Calculated properties

| compound | space group | method | remark | result | expt. |
|---|---|---|---|---|---|
| Rb2LiGdCl6 | Fm-3m | r2SCAN+rVV10 | the magnetic order is undecided | largest atomic magnetic moment 6.94 μ_B; net magnetization 0.30 T; ferromagnetic stabilization energy relative to the lowest competing magnetic order 0.0 meV per magnetic atom | - |
| MnCr2O4 | Fd-3m | r2SCAN+rVV10 | - | largest atomic magnetic moment 3.91 μ_B; net magnetization 0.16 T; ferromagnetic stabilization energy relative to the lowest competing magnetic order -48 meV per magnetic atom | saturation moment per atom = 0.171 μB (spinel) |
| calcite-type vanadium borate | R-3c | PBE | - | largest atomic magnetic moment 1.59 μ_B; net magnetization 0.51 T; magnitude of the spin polarization at the Fermi level 100 %; ferromagnetic stabilization energy relative to the lowest competing magnetic order 40 meV per magnetic atom | net moment = 0.362 μB/atom (from static magnetisation) |
| Pb2MnI6 | R-3m | r2SCAN+rVV10 | - | largest atomic magnetic moment 4.62 μ_B; net magnetization 0.17 T; ferromagnetic stabilization energy relative to the lowest competing magnetic order 0.0 meV per magnetic atom | - |